compound & symmetry & case & theory & remark & result & measured \\
\hline
Na3As & P63/mmc & neutral H in an interstitial position (H_i), 24-atom simulation cell, Na-rich chemical potentials & SevenNet-0 (machine-learned potential) & - & E_f 0.09 eV & - \\
Mg2SnPBr3 & P4/mmm & - & SCAN & - & enthalpy of formation -0.97 eV/atom & - \\
α-quartz SiO2 & - & - & rigid-ion Morse (force field) & - & cell volume per atom 12.7 Å^3/atom & volume 12.58 Å³/atom (diffraction) \\
Cu3Au-type Pt3Zn & - & - & DFT (LDA) & - & a-axis length 3.844 Å; D_calc 19.02 g/cc; average distance from each atom to its closest neighbor 2.718 Å; smallest interatomic separation 2.718 Å & a = 3.893 Å (AuCu3 I type (L1_2)) \\
Mg3CdZn2Se6 & P3m1 & neutral Mg vacancy (site 2 of 3), 36-atom cell & DFT (r2SCAN) & doubtful: the moment doesn't fit the electron count, so bands are partly filled on this k-mesh & net spin magnetisation per cell 1.706 Bohr magnetons; maximum site-projected spin moment 0.315 Bohr magnetons & - \\
CdHgZnTe3 & - & (010)-cut slab, ~9 Å thick ({100} of the parent tetragonal lattice) & DFT-PBE & - & conduction band minimum below the vacuum level 4.05 eV & - \\
GaAlNAs & P3m1 & (11-20) facet, slab thickness = 7.1 Å & DFT (r2SCAN) & - & theoretical minimum direct band gap 0.828 eV & - \\
In4AlGaN6 & Cm & - & r2SCAN+D3(BJ)-ATM & - & isotropic aggregate V_P 6.316 km/s; transverse wave speed c_T in a polycrystalline solid 3.342 km/s; Θ_D (elastic) 464.0 K & - \\
Co3Fe2Ni & Pmm2 & (110) facet, slab thickness = 8.1 Å & DFT-PBEsol & - & average distance from each atom to its closest neighbor 2.411 Å; vertical distance between the film's topmost and bottommost nuclei 6.169 Å; smallest interatomic separation 2.389 Å & - \\
In2AlN3 & P3m1 & Cd substituting for Al, 1 in 4 & DFT (r2SCAN) & doubtful: the moment doesn't fit the electron count, so bands are partly filled on this k-mesh & net spin magnetisation per cell 0.802 Bohr magnetons; maximum site-projected spin moment 0.147 Bohr magnetons & - \\
GaAl2Sb3 & P3m1 & (11-20) facet, slab thickness = 8.8 Å & DFT-PBE & - & IP 4.75 eV & - \\
Al & Fm-3m & (001) surface, 6.1 Å film & DFT (r2SCAN) & doubtful & electronic density of states near the Fermi level (within about 0.2 eV) 0.308 states/eV per atom & - \\
NbSSe & R3m & - & PET-OMAD-S (machine-learned potential) & doubtful: it includes the strain energy of another functional's geometry & enthalpy of formation -1.01 eV/atom & - \\
IrAl3 & Pm-3m & (111) facet, slab thickness = 6.7 Å & MACE-MPA-0 (machine-learned potential) & - & surface formation energy 0.88 J/m^2 & - \\
WMoTe4 & Pmn21 & - & PET-OMAD-S (machine-learned potential) & doubtful: it includes the strain energy of another functional's geometry & enthalpy of formation -0.15 eV/atom & - \\
w-BN & P63mc & (11-20) surface, 3.8 Å film & HSE06@PBE & - & IP 7.08 eV & - \\
FePd & P63/mmc & (10-10) surface, 4.6 Å film & DFT-PBEsol & - & work function φ 4.88 eV & - \\
ZnSnSbP & Cc & - & DFT-PBEsol & - & cell volume per atom 26.3 Å^3/atom & - \\
CoNiGeSi & Pmc21 & (010) facet, slab thickness = 11.5 Å & DFT (LDA) & - & electronic density of states near the Fermi level (within about 0.2 eV) 0.354 states/eV per atom & - \\
beta-TaNO & P21/c & (001) facet, slab thickness = 7.7 Å & PBE0@PBE & - & IP 8.03 eV & - \\
Sb2Se2Te & R-3m & substitutional Si impurity at the Sb site (Si_Sb), sublattice concentration 1/14 & DFT (LDA) & doubtful & net spin magnetisation per cell 0.012 Bohr magnetons; maximum site-projected spin moment 0.001 Bohr magnetons & - \\
Zr3GeO8 & I-42m & - & DFT-PBE & - & theoretical largest spacing between adjacent energy levels near the Fermi level 4.048 eV; theoretical HOMO-LUMO gap 4.048 eV & - \\
wurtzite GaAs & P63mc & (10-10) surface, 3.5 Å film & PET-MAD-S 1.6 (machine-learned potential) & - & surface formation energy 0.49 J/m^2 & GaAs (zinc-blende, F-43m): surface energy 0.86 J/m² ((110) face) \\
Hg2TeSe & P-4m2 & - & PBE+D4 & - & cell volume per atom 32.7 Å^3/atom & - \\
Hf3ZrSe7Te & - & two-dimensional structure & DFT-PBE & doubtful & work function φ 4.99 eV & - \\
Ca4PSbO & I4mm & neutral Ca vacancy (V_Ca) (6-fold site), 35-atom cell, chemical potentials of the pure elements & DFT-PBE & doubtful: it includes the strain energy of another functional's geometry & E_f 3.79 eV & - \\
Ga3Al5N8 & Cm & Ge substituting for Ga (site 1 of 3), 1 in 6 & DFT (LDA) & doubtful & substitutional energy 2.77 eV & - \\
Bi2InSbTe6 & - & neutral Te vacancy (V_Te) (site 5 of 6) in a sheet, 20 atoms per supercell & hybrid DFT (HSE06) & - & theoretical largest spacing between adjacent energy levels near the Fermi level 0.304 eV; theoretical HOMO-LUMO gap 0.304 eV & - \\
B20 PtAl & - & (001) facet, slab thickness = 7.3 Å & PET-OMat-S (machine-learned potential) & - & surface formation energy 1.37 J/m^2 & - \\
Pt5S2Se8 & P1 & neutral Pt-on-Se antisite defect (Pt_Se) (site 8 of 8), 30-atom cell, chemical potentials of the pure elements & PET-MAD-S 1.6 (machine-learned potential) & doubtful: it includes the strain energy of another functional's geometry & E_f 1.89 eV & - \\
ZrPdTe4 & C2/m & - & WC & - & electronic density of states near the Fermi level (within about 0.4 eV) 0.529 states/eV per atom & - \\
YScIn2N4 & Pmmm & neutral N interstitial (N_i), 32-atom cell, chemical potentials of the pure elements & PET-OMat-S+D3(BJ) (machine-learned potential) & - & E_f 2.20 eV & - \\